Computed values

We ran B3LYP-D4/C-PCM on the first transition state in the aqueous cleavage of the Ge-Si bond of Ge(SiH3)(OH)2-SiH3 (a cluster model of SiGe) by F⁻ (3 further explicit waters, etchant at 1 mol/L, associative path; at this point: Ge-F forms) and found that its Ge-Si distance (bond to the leaving group) is 2.404 Å, its magnitude of the imaginary frequency is 49 cm-1, its Ge-F distance (forming bond) is 2.732 Å and its angle between the forming bond and the bond to the leaving group is 87 degrees. We ran r²SCAN on HSE06 geometries on B on Si's site next to a vacancy of Si in zinc-blende SiGe in F-43m (an ordered alloy, charge 0, spin 1/2, about Cs symmetry, nucleus: Ge with 4 Si at 2.40 to 2.41 Å, 4.0 Å from the atom with the most spin, mean of 2 alike) and found that its net spin on the atom (in its Voronoi cell) is 0.034 electrons. When an H atom (neighbours Zn at 1.73 Å (which has 3 O), In at 1.80 Å (4 O); nearest O at 2.49 and 2.54 Å) at interstitial H (charge -1; as H on metal; nearest metals Zn at 1.7 Å, In at 1.8 Å, In at 2.8 Å, Ga at 3.3 Å and Zn at 3.5 Å) in amorphous InGaZnO$_4$ quenched at 3 K/ps is calculated with r2SCAN (remark: such values missed their lab check, which had only other elements; a learned potential made the glass; usually not the lowest form at this charge), the quadrupole coupling C_Q of ²H is 0.059 MHz and the field-gradient asymmetry η is 0.52. When the gas-phase reaction Nb(NtBu)Cl3 → Nb(NtBu)Cl2 + Cl is calculated with ωB97M(2)//PBE0-D3(BJ) (remark: not checked against measurements), the bond dissociation enthalpy at 298 K is 446.3 kJ/mol. When C interstitial at the asymmetric 70° (10 $\bar{6}$ $\bar{4}$ 1)/(8 $\bar{6}$ $\bar{2}$ $\bar{9}$) grain boundary in hcp Ru (MLFF-screened site, rank 2 out of 94 counting from the most stable, areal solute concentration 0.99 atoms/nm²) is calculated with RPBE (remark: not checked against measurements), the segregation energy from its most stable site in bulk Ru (negative if bound) is -1.52 eV. We ran B2GP-PLYP-D3(BJ)//ωB97X-D3(BJ) on the gas-phase dissociation BeCl → Be + Cl (remark: not checked against measurements) and found that its bond dissociation energy at 0 K is 3.99 eV. When Si–O bond cleavage in Si(OSiH$_3$)$_2$F-OSiH$_3$ (a cluster model of SiO$_2$) by aqueous F⁻ in the presence of NH$_4$⁺ (3 additional explicit water molecules, 1 M preassociated etchant, associative pathway) is calculated with LC-ωPBE-D3(BJ)/SMD//B3LYP-D4 (remark: this method missed its lab check), the Gibbs energy barrier at 25 °C (largest rise from the reactants or any minimum reached first) is 71.1 kJ/mol and the log10 of the Eyring rate per bond in s⁻¹ (25 °C, 1 mol/L of preassociated etchant) is 0.3. We ran r²SCAN-D4/SMD//B3LYP-D4 with 12 explicit outer waters on the aqueous equilibrium [Fe(C4H5O6)(H2O)4]²⁺ ⇌ [Fe(C4H4O6)(H2O)4]⁺ + H⁺ (ligand, in any protonation state: L-tartrate) (remark: the same calculation in ωB97M-V/SMD missed its lab check; the method's mean absolute error on like measurements is 2.6 log units) and found that its pKa at 25 °C is -0.5. We ran r²SCAN ΔSCF on r²SCAN+rVV10 geometries on a Si atom (in C4H12NSi; bonded to 2 C and N, and to N of the surface) of reacted SiMe3(NMe2) (split into C4H12NSi (on Ga and N) and CH3 (on Ga)) on bare GaN(10-10) (coverage 1.01 per nm²) (remark: not checked against measurements; other products may be lower) and found that its core-level Si 2p3/2 binding-energy shift (relative to Si bonded to N and 3 C in gaseous SiMe3(NMe2)) is 0.55 eV, its initial-state part of the Si 2p3/2 shift (relative to Si bonded to N and 3 C in gaseous SiMe3(NMe2)) is 1.96 eV and its final-state (screening) part of the Si 2p3/2 shift (relative to Si bonded to N and 3 C in gaseous SiMe3(NMe2)) is -1.41 eV. When pseudomorphic Nb on bare TiN(100) is calculated with rev-vdW-DF2 (remark: the same calculation in r2SCAN+rVV10 missed its lab check on wetting; the program warned about an electronic state), the binding energy per atom of the first monolayer against free atoms (positive if bound) is 6.65 eV. When an O vacancy with added N near the interface of amorphous HfO2 on monolayer WSe2 (depth in a-HfO$_2$ = 2.0 Å, relative to interface 1) is calculated with HISS (remark: one site in one model; includes a wider rearrangement of the stack; not checked against measurements), the binding energy (positive if bound) relative to a free N atom (charge +1 before and after) is 4.97 eV. When MgGa in I41/a is calculated with r2SCAN, the lattice constant a is 10.517 Å and the lattice constant c is 5.486 Å. When it is measured, a = 10.53, c = 5.53 Å (diffraction). We ran r2SCAN on sigma-5 (310)[001] symmetric tilt grain boundary in fcc Rh with Al impurity (replacing rhodium 2.9 Å from the grain-boundary plane, one solute atom for every 0.91 nm²) (remark: this method missed its lab check) and found that its segregation energy from a substitutional site in bulk Rh (negative if bound) is 0.01 eV. When the band of the O-H stretch of hydrogen-bonded OH bonded to Si (the highest in wavenumber of 3 such; one mode per cell) at the reacting site before the step O-H* + O-Hf(C5H5)(NMe2)2* → (O)2Hf(C5H5)(NMe2)* + HNMe2 (earlier: HfCp(NMe2)3 binds at O-H and loses NMe2 as HNMe2) on OH-terminated amorphous SiO$_2$ (4.1 OH nm⁻²) (1.5 nm² supercell) is calculated with rev-vdW-DF2 (remark: not checked against measurements; one small patch, and a learned potential made the glass), the infrared intensity (per cell, field normal to the surface) is 40 km/mol. We ran r²SCAN+rVV10 on hydrogen adatom on a clean tungsten (110) surface (surface coverage 0.88 /nm²) and found that its deformation energy of the surface is 0.02 eV, its interaction energy of the deformed adsorbate and surface is -3.24 eV, its nonlocal dispersion term of the adsorption energy is -0.04 eV, its zero-point energy change on adsorption is 0.18 eV and its highest harmonic wavenumber of the adsorbate is 1245 cm-1. When [Ni(C$_4$H$_2$O$_4$)(H$_2$O)$_5$] in aqueous solution (octahedral, triplet, ligand bound by 1 carboxyl O; ligand, in any protonation state: maleate) is calculated with B3LYP-D4/C-PCM with no outer waters, the highest harmonic wavenumber is 3824 cm-1.